According to DFT (PBEsol), ordered AlAs0.5Sb0.5 (I-42d) has a hole effective mass (harmonic mean over directions) of 0.230 m₀, an isotropic shear modulus μ (Hill approximation) of 33.40 GPa, a Young's modulus (Voigt–Reuss–Hill average) of 84.99 GPa, a C11 of 92.88 GPa and a C12 of 46.77 GPa.

At the DFT (LDA) level, Zn3HgS4 (P-43m) (remark: doubtful: it includes the strain energy of another functional's geometry) shows an enthalpy of mixing ΔH_mix from the F-43m end members ZnS and HgS of 17.62 meV per atom.

At the rVV10 level, MgY2Se4 (R-3m) shows a cell volume per atom of 30.9 Å³ per atom.

According to hybrid DFT (HSE06), NbPtCu4 (F-43m) (+1.6% (110) biaxial strain) has a calculated band-gap energy of 0.00 eV.

According to DFT (PBEsol), MnNiO2 (Cmmm) (at 4 GPa) (remark: without LO-TO splitting) has a maximum zone-center phonon frequency (no LO-TO splitting) of 463 1/cm.

At the DFT (PBEsol) level, L12 FeCu3 (remark: not the ground state) shows a lowest optical phonon frequency at Γ (imaginary shown as negative) of 160.2 1/cm.

According to DFT (r2SCAN), MgGa2Se2Te2 (P1) has a static relative permittivity of 9.6.

In the lab, Li3VO4 (Pmn21) shows a volume of 10.65 Å³/atom (diffraction). According to DFT (PBEsol), lithium orthovanadate (I-42m) has a cell volume per atom of 10.5 Å³ per atom.

According to DFT (PBEsol), magnesium germanide (P-62m) (remark: without LO-TO splitting) has a maximum zone-center phonon frequency (no LO-TO splitting) of 306 1/cm.

At the mTASK level, BaAl2PbO6 (R-3) shows a hole effective mass (harmonic mean over directions) of 1.563 m₀.

According to DFT (LDA), TiNb2RuN4 (P-3m1) (remark: doubtful: it includes the strain energy of another functional's geometry) has an enthalpy of formation of -1.38 eV per atom.

Experimentally, unstrained HfO2 (P21/c) has a highest zone-centre phonon of 773 cm⁻¹ (Raman scattering). At the DFT (r2SCAN) level, HfO2 (Pca21) (+1% biaxial strain in the (100) plane) (remark: without LO-TO splitting) shows a maximum zone-center phonon frequency (no LO-TO splitting) of 729 1/cm.

At the M11-L level, Mg2Cd2SSe3 (P3m1) (+2% biaxial strain in the (11-20) plane) shows a calculated band-gap energy of 1.80 eV.

According to DFT (PBEsol), Cu2CdSnSeSTe2 (Cm) has a lowest optical phonon frequency at Γ (imaginary shown as negative) of 43.79 1/cm.

According to SevenNet-0 (machine-learned potential), TaIrCu (Imm2) has a cell volume per atom of 14.8 Å³ per atom.

According to TM, copper(II) oxide (P42/mmc) ([100] axis strained uniaxially by -0.8%) has a calculated band-gap energy of 0.00 eV.

According to PET-OMat-S (machine-learned potential), Zr2TiSi6 (C222) has a lowest optical phonon frequency at Γ (imaginary shown as negative) of 107.3 1/cm.

At the DFT (r2SCAN) level, Ag2TlBSe4 (I-4) shows a mass per unit volume of 6.440 g cm⁻³, an average nearest-neighbor distance of 2.301 angstrom, a lattice parameter a of 5.929 angstrom, a unit cell dimension c of 10.96 angstrom and a mean distance between the thallium site and the 4 closest atoms of 2.703 angstrom.

At the MACE-MPA-0 (machine-learned potential) level, Y2NiCuC (P4/mmm) shows a cell volume per atom of 17.8 Å³ per atom.

According to PET-OMAD-S (machine-learned potential), ordered W0.5Mo0.5Ru (I4/mmm) has a lowest optical phonon frequency at Γ (imaginary shown as negative) of 128.2 1/cm.

At the DFT (r2SCAN) level, CdZn7Se2Te6 (Pmm2) (-0.8% (010) biaxial strain) shows a lattice parameter a of 4.251 angstrom, a unit-cell edge length b of 8.636 angstrom, a unit cell dimension c of 12.00 angstrom, a mass per unit volume of 5.631 g cm⁻³, an average nearest-neighbor distance of 2.587 angstrom and a minimum first-shell distance around Cd of 2.773 angstrom.

According to hybrid DFT (HSE06), Ti3Te (Pm-3m) has a calculated band-gap energy of 0.00 eV.

According to DFT (r2SCAN), Cu2CdPbS2Se2 (C2) (sheared by +1.2% between the [010] and [100] axes) (remark: without LO-TO splitting) has a maximum zone-center phonon frequency (no LO-TO splitting) of 280 1/cm.

At the DFT (r2SCAN) level, Y3LiAl2 (P4/mmm) shows a lowest optical phonon frequency at Γ (imaginary shown as negative) of 83.46 1/cm.

According to PET-OMat-S+D3(BJ) (machine-learned potential), Ga4AlAs2N3 (P1) has a bulk elastic modulus of 115 GPa.

According to MS-B86bl, Cu6SiO8 (F-43m) (remark: doubtful: the gap is so narrow that the bands may be crossed or inverted) has a calculated band-gap energy of 0.08 eV.

According to DFT (PBEsol), LiLa2CuO2S2 (P-4m2) (-1.6% (100) biaxial strain) has a lowest optical phonon frequency at Γ (imaginary shown as negative) of 78.56 1/cm, an average high-frequency dielectric constant of 6.628 and a directionally averaged long-wavelength refractive index of 2.575.

When ZrCl4 (P2/c) at ambient pressure is measured, the volume is 27.82 Å³/atom (diffraction). According to rVV10, zirconium(IV) chloride (I-42m) (at 2 GPa) has a cell volume per atom of 26.7 Å³ per atom.

According to AFQMC, SrSiAs2 (I-42d) has a cohesive energy Ec of 3.776 eV per atom.

At the hybrid DFT (HSE06) level, Li3RhO4 (Cmmm) (-2% (010) biaxial strain) shows a lattice parameter a of 5.799 angstrom, a unit-cell edge length b of 8.083 angstrom, a unit cell dimension c of 2.920 angstrom, a mass per unit volume of 4.554 g cm⁻³, an average nearest-neighbor distance of 1.963 angstrom and a minimum first-shell distance around Li of 2.023 angstrom.

At the BEEF-vdW level, Ba2NF (R-3m) (at 4 GPa) shows a cell volume per atom of 22.2 Å³ per atom.

According to DFT (PBEsol), CaLa2Te3 (P-3m1) has a DOS within ~0.2 eV of EF of 0.523 states/eV per atom, an isotropic shear modulus μ (Hill approximation) of 24.87 GPa, a Young's modulus (Voigt–Reuss–Hill average) of 64.37 GPa, a C11 of 83.07 GPa, a C12 of 27.99 GPa and a C13 of 44.08 GPa.